Simulation summary

tetragonal CdLi₂I₄ [P-42m, tetragonal], +2.4% biaxial strain in the (001) plane, other dimensions held
functional: DFT (PBEsol)
remark: without LO-TO splitting
top zone-centre optical mode: 291 1/cm

orthorhombic LiAuNb [Cmme, orthorhombic]
functional: SevenNet-0 (machine-learned potential)
remark: doubtful: it relaxed to a cell whose proportions differ from the given one's by over 8%; without LO-TO splitting
top zone-centre optical mode: 421 1/cm

cubic Au₃CuI₄ [P-43m, cubic]
functional: rSCAN
formation energy per atom: -0.10 eV atom⁻¹

α-Si₃N₄ [P31c, trigonal], +4.5% shear strain between [0001] and [11-20]
functional: r2SCAN meta-GGA
remark: without LO-TO splitting
top zone-centre optical mode: 1040 1/cm
expt.: unstrained Si3N4 (P31c): highest zone-centre phonon = 1034 cm⁻¹ (powder, Raman spectroscopy at room temperature)

trigonal PbTi₂Sr₃O₉ [P-3m1, trigonal]
functional: r2SCAN+rVV10
average electron effective mass: 0.52 m_e

trigonal Cd₅ZnSe₂Te₄ [P3m1, trigonal]
functional: r2SCAN+D4
volume: 31.5 Å³ per atom

Ga2SbTe4 [I4/m]
functional: r2SCAN meta-GGA
minimum optical phonon frequency ω_min at the Γ point (imaginary modes negative): -98.46 1/cm

orthorhombic YOI [Pmmn, orthorhombic]
functional: r2SCAN+D3(BJ)
calculated min. direct gap: 4.031 eV

monoclinic FeRbSe₂ [C2/c, monoclinic], +1.6% biaxial strain in the (010) plane
functional: PBEsol+SOC
largest local spin magnetic moment μ_spin: 3.097 μ_B
largest magnitude of the atomic orbital moment μ_L: 0.078 μ_B
expt.: unstrained FeRbSe2 (C2/c): ordered moment = 2.66 μB (for Fe, moment perpendicular to chain)

orthorhombic Sn₄Ni [Fmmm, orthorhombic]
functional: optB86b-vdW
density of states N(E) averaged over approximately E_F ± 0.4 eV: 0.462 states/eV per atom

tetragonal WLiCsO₄ [I-4, tetragonal]
functional: HSE06 hybrid DFT
calculated min. direct gap: 6.233 eV

orthorhombic RuNb₂ [Fmmm, orthorhombic]
functional: r2SCAN+rVV10
volume: 16.4 Å³ per atom

tetragonal TaNaLi₂S₄ [P-42m, tetragonal], +4.5% biaxial strain in the (001) plane
functional: GW (G0W0@HSE06)
calculated min. direct gap: 6.185 eV

trigonal RuTa₂ [P-3m1, trigonal]
functional: HSE06 hybrid DFT
remark: doubtful: it includes the strain energy of another functional's geometry
formation energy per atom: -0.44 eV atom⁻¹

tetragonal Zn₄BaGeSi₂ [P4/mmm, tetragonal]
functional: r2SCAN meta-GGA
formation energy per atom: -0.21 eV atom⁻¹

Ta2TiMoSi4 [Pmm2]
functional: HSE06 hybrid DFT
density of states N(E) averaged over approximately E_F ± 0.2 eV: 0.318 states/eV per atom

CsK2Cu3As2 [R-3m], at 2 GPa
functional: r2SCAN meta-GGA
ΔV/V: -6.270 %

orthorhombic AlGa₂In₂As₅ [Imm2, orthorhombic]
functional: r2SCAN+D3(BJ)-ATM
hole effective mass (harmonic mean over directions): 0.128 m_e

monoclinic SiAs, at 3 GPa
functional: r2SCAN+D3(BJ)
volume: 20.8 Å³ per atom

rhombohedral ZnHg₂Mg₂S₅ [R3m, rhombohedral], on the lattice of Cd2Hg2ZnS5
functional: r2SCAN meta-GGA
remark: without LO-TO splitting
top zone-centre optical mode: 374 1/cm

AlSiP [R3m], +1.5% biaxial strain in the (11-20) plane
functional: AK13
calculated min. direct gap: 2.782 eV

orthorhombic NbSi₂ [Cmcm, orthorhombic], -1.2% biaxial strain in the (001) plane
functional: HSE06 hybrid DFT
density of states N(E) averaged over approximately E_F ± 0.2 eV: 0.311 states/eV per atom
E_strain: 4.005 meV/atom
direction-averaged in-plane stress σ_ip (positive for tension): -3.851 GPa

ZrPt2S2Se4 [C2/m], on the lattice of ZrSn2S2Se4
functional: r2SCAN+rVV10
minimum optical phonon frequency ω_min at the Γ point (imaginary modes negative): -40.03 1/cm

monoclinic Rh₄As₄Te₃S [Cm, monoclinic]
functional: r2SCAN meta-GGA
volume: 19.7 Å³ per atom